{"compound": "CoIr2Ru3", "space_group": "C2/m", "method": "DFT (LDA)", "magnetic moment [Bohr magnetons per atom]": 0.0}
{"compound": "S3Se3Sn2Ti", "space_group": "P3m1", "system": "biaxial ε∥ = -0.75%, (0001) plane", "method": "PBE+D3(BJ)", "average volume per atom [Å3/atom]": 22}
{"compound": "O3SnSr", "space_group": "Cmcm", "method": "DFT (r2SCAN)", "ΔHf [eV atom⁻¹]": -2.4}
{"compound": "ordered HgS0.5Se0.5", "space_group": "P-4m2", "method": "r2SCAN+rVV10", "average volume per atom [Å3/atom]": 27}
{"compound": "SSe3SnTi", "system": "sheet, εxx = +3%, other strain components zero, x ∥ shortest lattice vector", "method": "DFT (LDA)", "mean density of states in a window of roughly ±0.2 eV centred on EF [states/eV per atom]": 0.239, "elastic strain energy [meV/atom]": 6.679, "uniaxial membrane stress (negative in compression) [N/m]": 1.743}
{"compound": "WVC2", "space_group": "Pmm2", "method": "optB88-vdW", "mean density of states in a window of roughly ±0.2 eV centred on EF [states/eV per atom]": 0.751, "⟨vF⟩ [10⁵ m/s]": 2.904}
{"compound": "InTe", "space_group": "R3m", "measured": "InTe (I4/mcm): band gap 0.22 eV (polycrystal, optical absorption)", "method": "HSE06@PBE", "computed VBM–CBM gap [eV]": 0.7}
{"compound": "Mg3SSe2", "space_group": "P3m1", "method": "DFT-PBE", "remark": "without LO-TO splitting", "maximum zone-center phonon frequency (no LO-TO splitting) [cm⁻¹]": 350}
{"compound": "Ba2O6TiZr", "space_group": "P4/mmm", "system": "under 8 GPa pressure", "method": "MACE-MPA-0 (machine-learned potential)", "average volume per atom [Å3/atom]": 14}
{"compound": "CuMnO7P2", "space_group": "P21", "method": "DFT (r2SCAN)", "magnetic moment [Bohr magnetons per atom]": 0.4}
{"compound": "YCrO3", "space_group": "Pnma", "system": "-1% biaxial strain in the (100) plane", "measured": "unstrained YCrO3 (Pnma): ordered moment 2.96 μB (for Cr, 4.2 K)", "method": "DFT (r2SCAN)", "remark": "not the ground state", "hole effective mass (harmonic mean over directions) [m_0]": 2.635, "maximum atom-resolved spin moment [Bohr magnetons]": 2.819, "elastic strain energy [meV/atom]": 2.478, "average in-plane stress (tensile positive) [GPa]": -3.400}
{"compound": "O6Sc2SiZn", "space_group": "P21/c", "method": "DFT (LDA)", "remark": "doubtful", "hole effective mass (harmonic mean over directions) [m_0]": 2.328}
{"compound": "CoGe4Ni2Ru", "space_group": "Pm", "method": "optB86b-vdW", "mean density of states in a window of roughly ±0.4 eV centred on EF [states/eV per atom]": 0.424}
{"compound": "gamma-TiH", "space_group": "P42/mmc", "system": "at 5 GPa", "method": "DFT (LDA)", "average volume per atom [Å3/atom]": 9}
{"compound": "Pb4SSeTe2", "space_group": "Pmm2", "system": "-0.8% biaxial strain in the (001) plane", "method": "DFT-PBEsol", "remark": "doubtful: the gap is so narrow that the bands may be inverted", "hole effective mass (harmonic mean over directions) [m_0]": 0.092}
{"compound": "Be5Zn", "space_group": "P6/mmm", "system": "with the lattice vectors of Be5Sc", "method": "PET-OMAD-S (machine-learned potential)", "Voigt–Reuss–Hill shear modulus [GPa]": 58.07, "VRH Young's modulus [GPa]": 136.2, "C11 [GPa]": 118.0, "C12 [GPa]": 53.33, "C13 [GPa]": 13.41, "C33 [GPa]": 239.1}